{"formula": "OSrY2", "sg": "R-3m, no. 166", "xc": "hybrid DFT (HSE06)", "calculated E_g [eV]": 0.00}
{"formula": "PdSeO3", "sg": "P21/m", "xc": "hybrid DFT (HSE06)", "calculated E_g [eV]": 2.77, "lab value": "PdSeO3 (P21/m): optical gap 2.71 eV (nanostructure, 2 layers, UV-vis absorption)"}
{"formula": "FNbO4Zr", "sg": "P2221, no. 17", "xc": "hybrid DFT (HSE06)", "calculated E_g [eV]": 4.71}
{"formula": "Bi2O6Te", "sg": "C2/c, no. 15", "xc": "hybrid DFT (HSE06)", "calculated E_g [eV]": 2.91}
{"formula": "In2SiTe6", "sg": "C2/c", "xc": "hybrid DFT (HSE06)", "calculated E_g [eV]": 1.23}
{"formula": "BeMg15O40W8", "sg": "Cm, no. 8", "xc": "r2SCANh", "calculated E_g [eV]": 3.71}
{"formula": "Ba2CaO6U", "sg": "P21/c, no. 14", "xc": "DFT (r2SCAN)", "calculated E_g [eV]": 2.45}
{"formula": "SiSe", "sg": "Cmc21", "xc": "hybrid DFT (HSE06)", "calculated E_g [eV]": 1.02}
{"formula": "N6Sc5Y", "sg": "C2/m, no. 12", "xc": "DD-r2SCANH with spin-orbit coupling", "calculated E_g [eV]": 0.93}
{"formula": "O48PdRu11", "sg": "C2, no. 5", "xc": "hybrid DFT (HSE06)", "calculated E_g [eV]": 2.06}
{"formula": "Pd6Au2Al", "sg": "P42/mnm", "xc": "DFT (r2SCAN)", "calculated E_g [eV]": 0.00}
{"formula": "NpPd7", "sg": "Fm-3m, no. 225", "xc": "DFT (r2SCAN)", "calculated E_g [eV]": 0.00}
{"formula": "O7Pt2Sc2", "sg": "Fd-3m, no. 227", "xc": "hybrid DFT (HSE06)", "calculated E_g [eV]": 3.59}
{"formula": "Ba2CuO2Br", "sg": "R-3m", "xc": "DFT (r2SCAN)", "calculated E_g [eV]": 2.56}
{"formula": "cubic zirconium(IV) oxide", "xc": "hybrid DFT (HSE06)", "calculated E_g [eV]": 4.98, "lab value": "band gap 5.8 eV (cubic fluorite, indirect)"}
{"formula": "ordered MgSe0.5S0.5", "sg": "P-4m2, no. 115", "xc": "G0W0 with spin-orbit coupling", "calculated E_g [eV]": 4.81}
{"formula": "Zr3SnO8", "sg": "P1", "xc": "hybrid DFT (HSE06)", "calculated E_g [eV]": 5.12}
{"formula": "CuPS", "sg": "Pnma, no. 62", "xc": "r2SCANh", "calculated E_g [eV]": 0.49}
{"formula": "Ag2HgGeTe4", "sg": "I-4", "xc": "r2SCANh", "calculated E_g [eV]": 0.60}
{"formula": "CdCu2Se3SiTe", "sg": "Cm, no. 8", "xc": "hybrid DFT (HSE06)", "calculated E_g [eV]": 1.38}
{"formula": "Ni16Sn15PO48", "sg": "R3", "xc": "r2SCAN+U", "calculated E_g [eV]": 0.00}
{"formula": "C14I3InO14Re4", "sg": "C2/c, no. 15", "xc": "hybrid DFT (HSE06)", "calculated E_g [eV]": 2.58}
{"formula": "calcioaravaipaite (AlCa2F9Pb)", "xc": "hybrid DFT (HSE06)", "calculated E_g [eV]": 7.41}
{"formula": "BiO2 (dibismuth tetroxide)", "sg": "C2/c, no. 15", "xc": "DD-RSH-CAM with spin-orbit coupling", "calculated E_g [eV]": 2.88, "lab value": "optical gap 2.0 eV (at an unstated temperature)"}